DFT results

* NbWGeSi3 (space group Cm), at 2 GPa: PBEsol density of states within about 0.2 eV of the Fermi level 0.257 states/eV per atom
* alpha-SnO (space group P4/nmm), +0.5% biaxial strain in the (001) plane: LDA density of states within about 0.2 eV of the Fermi level 0.046 states/eV per atom, energy relative to the unstrained cell 0.407 meV/atom, mean in-plane stress, positive in tension 0.937 GPa
* gallium monotelluride, isolated sheet: PBE calculated band gap 1.4 eV
* FeCoNi (space group P3m1): PBE lattice constant a 2.498 Å, lattice constant c 6.199 Å, density 8.597 g/cm³, mean distance to the nearest neighbour 2.498 Å, shortest distance from Ni to its first shell of neighbours 2.498 Å, longest distance from Ni to its first shell of neighbours 2.516 Å
* FeSrBaH6 (space group F-43m): HSE06 calculated band gap 3.3 eV
* RuPd2NiGe2 (space group P-4m2): PBE formation energy -0.3 eV per atom
* As8Te9 (space group R-3m): LAK calculated band gap 0.0 eV
* GeSiO4 (space group I41md): r2SCAN electron effective mass 0.34 electron masses
* lithium aluminum disulfide (space group P3m1), (0001) plane strained biaxially by +3%: PBEsol (remark: without LO-TO splitting) highest zone-center phonon 544 cm⁻¹
* Cd3AlGaSnO8 (space group Cm): PBE lattice constant a 18.34 Å, lattice constant b 3.370 Å, lattice constant c 5.964 Å, density 6.181 g/cm³, mean distance to the nearest neighbour 2.024 Å, β of the conventional cell 97.16 °
* trigonal elemental selenium, under uniaxial strain of -1.5% in the [11-20] direction: revPBE+D3 hole mass (harmonic mean over directions) 0.304 m_e, energy relative to the unstrained cell 0.422 meV/atom, uniaxial stress, positive in tension -0.265 GPa; vs experiment: unstrained Se (trigonal, P3121): hole mass = 1.4 m_e (density-of-states)
* lithium metaniobate (space group P4mm): PBEsol density 3.966 g/cm³, mean distance to the nearest neighbour 1.925 Å, lattice constant a 3.897 Å, lattice constant c 4.076 Å, mean distance from the Li site to its 12 nearest neighbours 2.684 Å; vs experiment: LiNbO3 (point group 3m, R3c): density = 4.7 g/cm³ (single crystal)
* MgGe2Sn3O6 (space group P4mm): LDA (remark: doubtful: it includes the strain energy of another functional's geometry) formation energy -1.6 eV per atom
* Al2PdLi (space group Fm-3m): PBEsol volume 14 Å³ per atom; vs experiment: volume = 13.81 Å³/atom (diffraction)
* Al2AsSb (space group P-4m2): r2SCAN lattice constant a 4.191 Å, lattice constant c 5.933 Å, density 3.995 g/cm³, mean distance to the nearest neighbour 2.536 Å
* B2 nickel monoaluminide: WC density of states within about 0.2 eV of the Fermi level 0.420 states/eV per atom, mean Fermi velocity 7.319 10⁵ m/s